Computed values

[HSE06] ordered AsSbSe0.5Te2.5, two-dimensional crystal: calculated energy band gap = 0.63 eV
[HSEsol] VCuI2F [P2/m]: calculated energy band gap = 1.42 eV
[rSCAN] CrF3 (chromium(III) fluoride) [R-3c], spins ferromagnetic: calculated energy band gap = 2.21 eV
[PBE] 10H-zinc sulfide, -3% uniaxial strain along [1-100]: calculated energy band gap = 2.16 eV; vs experiment: unstrained ZnS (phase not stated): band gap 3.6 eV (300 K)
[RPBE] Ti8C5 [R-3m], -2.4% biaxial strain in the (0001) plane: calculated energy band gap = 0.00 eV
[PBEsol] AgAu2 [Immm]: calculated energy band gap = 0.00 eV
[PBEsol] SrAu2O4 [I4_1/a]: calculated energy band gap = 1.66 eV
[HSEsol] BiScO3 (bismuth scandate) [R3m], at 5 GPa: calculated energy band gap = 4.08 eV
[LDA] ordered In0.75Ga0.25Te0.5Se0.5 [P3m1], -0.5% uniaxial strain along [1-100] (remark: doubtful: the gap is so narrow that the bands may be crossed or inverted): calculated energy band gap = 0.08 eV
[r2SCAN0] ordered Sb2P1.5As1.5Al [P3m1], at 2 GPa: calculated energy band gap = 0.00 eV
[HSE06] PbSnO3 (lead metastannate) [P4mm]: calculated energy band gap = 2.70 eV; vs experiment: PbSnO3 (Fd-3m): band gap 2.8 eV (powder, UV-vis diffuse reflectance)
[PBE] TaSiC2 [P3m1], -3.6% uniaxial strain along [0001], other dimensions held: calculated energy band gap = 0.00 eV
[PBE0] YLuO3 [I4/mcm], on the lattice of LaLuO3: calculated energy band gap = 4.62 eV
[PBEsol0] CsPbBr2Cl [P4/mmm], +0.8% biaxial strain in the (100) plane: calculated energy band gap = 3.22 eV; vs experiment: unstrained CsPbBr2Cl (alloy, Pnma): band gap 2.59 eV
[PBE] Nb3Co8Al [R3m]: calculated energy band gap = 0.00 eV
[PBEsol] Na5InSe2S2 [P21], -0.5% uniaxial strain along [001]: calculated energy band gap = 1.70 eV